Calculated properties

Sc6GeTe5 [C2/m] | MACE-MPA-0 (machine-learned potential) | GH 33.18 GPa | VRH-averaged elastic modulus E 83.50 GPa | VRH Poisson's ratio 0.258 | longitudinal acoustic velocity (polycrystalline average) 4.344 km s⁻¹ | transverse elastic wave velocity in the polycrystal 2.480 km s⁻¹ | elastic Debye temperature θD 280.1 K
ordered KLiS0.5Se0.5 [P4mm], nitrogen substituting for sulfur, 1 in 4 | DFT-r2SCAN | net magnetic moment of the simulation cell (spin only) 1 μB | largest single-site spin moment (m_max) 0.718 μB
CoFe5Ge6 [P2/m], silicon substituting for germanium (next to 2 Co and 4 Fe), 1 in 12 | BEEF-vdW (remark: doubtful: it includes the strain energy of another functional's geometry) | substitution energy -0.36 eV
NbMo3S2Se6 [P-6m2], I substituting for Se (site 3 of 3), 1 in 18 | HISS | density of states N(E) averaged over approximately EF ± 0.4 eV 0.279 states/eV per atom
TaYN2O (100) surface [Pnma], 11.4 Å film | HISS+SOC | calculated energy band gap 3.58 eV [measured: bulk TaYN2O (alloy, Pnma): band gap = 2.1 eV (diffuse reflectance)]
Sn4Au4Cu3In [C2/m] | DFT-PBEsol | density of states N(E) averaged over approximately EF ± 0.4 eV 0.346 states/eV per atom | GH 23.44 GPa | VRH-averaged elastic modulus E 64.89 GPa | VRH Poisson's ratio 0.384 | longitudinal acoustic velocity (polycrystalline average) 3.303 km s⁻¹ | transverse elastic wave velocity in the polycrystal 1.433 km s⁻¹
Ga2AgAsSe2 (100) surface [I-4m2], 4.0 Å film | DFT-PBEsol | specific surface energy 0.40 J m-2
Zn3CdMg2O6 [Pm], neutral magnesium vacancy (site 1 of 2), 24-atom cell | DFT-HSE06 | calculated largest energy gap near the Fermi level 1.331 eV | calculated E_gap (HOMO-LUMO) 0.264 eV | net magnetic moment of the simulation cell (spin only) 2 μB | largest single-site spin moment (m_max) 0.464 μB
Au2Pt7Sr3 [C2/m], indium substituting for gold, 1 in 6 | DFT-r2SCAN | lattice parameter a 9.593 Å | length of lattice vector b 5.538 Å | cell length c 9.532 Å | mean dopant-site bond length (CN = 6) 2.778 Å | change in cell volume per atom 0.617 %
Ga5PAs3Sb [Imm2], (010) surface, 8.1 Å film | DFT-HSE06 | E_vac − E_VBM 5.10 eV
Ga2Al3BAs6 [Cm] | DFT-r2SCAN | atomic volume 21.2 A^3/atom
Zn3Al2Te6 [R3], neutral Zn interstitial, 33-atom cell, from the pure elements | PET-MAD-S 1.6 (machine-learned potential) | defect formation enthalpy ΔHf 1.05 eV
GaIr2YSi (100) surface [P4/nmm], 4.1 Å film | r2SCAN+SOC | specific surface energy 1.71 J m-2
barium orthothiophosphate (Ba3P2S8) [P-3m1] | DFT-PBEsol | enthalpy of formation -1.31 eV atom⁻¹
ordered PtS0.5Se1.5 [P21/m], 2D sheet, 2 layers | rVV10 | calculated energy band gap 0.41 eV
Pd3Rh [I4/mmm], platinum substituting for palladium (site 1 of 2), 1 in 24 | DFT-r2SCAN (remark: doubtful) | density of states N(E) averaged over approximately EF ± 0.4 eV 1.161 states/eV per atom | net magnetic moment of the simulation cell (spin only) 19.8 μB | largest single-site spin moment (m_max) 1.325 μB
Ni2Mn, (001) thin film, about 11 Å thick ({100} on the underlying cubic axes), with Co for the outermost Mn | DFT-PBEsol | DOS spin polarization near EF -57.09 % | largest single-site spin moment (m_max) 3.248 μB
ordered TaMoSe2.5Te1.5 [P3m1], neutral antisite tantalum on the molybdenum sublattice (next to 6 Se), 36-atom cell | rVV10 | density of states N(E) averaged over approximately EF ± 0.4 eV 0.540 states/eV per atom | largest single-site spin moment (m_max) 0.000 μB
Mo4W8V [R-3m] | DFT-PBEsol | frequency of the lowest Γ-point optical mode (negative values denote imaginary frequencies) 81.83 cm^-1
Sn2CaS5 [Pmmn], 2D sheet, 1 layer | rVV10 | E_vac − E_CBM 5.21 eV
Al4InAu3Ca2 [P-4m2], neutral antisite indium on the calcium sublattice, 30-atom cell | optB88-vdW | density of states N(E) averaged over approximately EF ± 0.4 eV 0.414 states/eV per atom
ordered In0.2Ga0.8As0.4Sb0.6 (100) surface [I-4m2], 4.3 Å film | MACE-MPA-0 (machine-learned potential) | specific surface energy 0.39 J m-2
ordered In0.5Ga0.5As [C222] | DFT-r2SCAN | lattice parameter a 5.907 Å | length of lattice vector b 17.56 Å | cell length c 5.891 Å
ordered Mg0.2Cd0.8Se0.2Te0.8 [Cm], neutral hydrogen interstitial, 30-atom cell | DFT-HSE06 | calculated largest energy gap near the Fermi level 1.203 eV | net magnetic moment of the simulation cell (spin only) 1 μB | largest single-site spin moment (m_max) 0.140 μB